DFT results

With HSE06+D3, we obtain for Cl3 O1 P1 in Pmn21, No. 31 (at 1.5 GPa) a volume of 25.1 Å³/atom. Experiment gives Co1 Fe1 (Pm-3m) a volume of 11.66 Å³/atom (diffraction). With r2SCAN, we obtain for Co1 Fe1 in P-3m1, No. 164 (remark: not the ground state) a volume of 11.4 Å³/atom.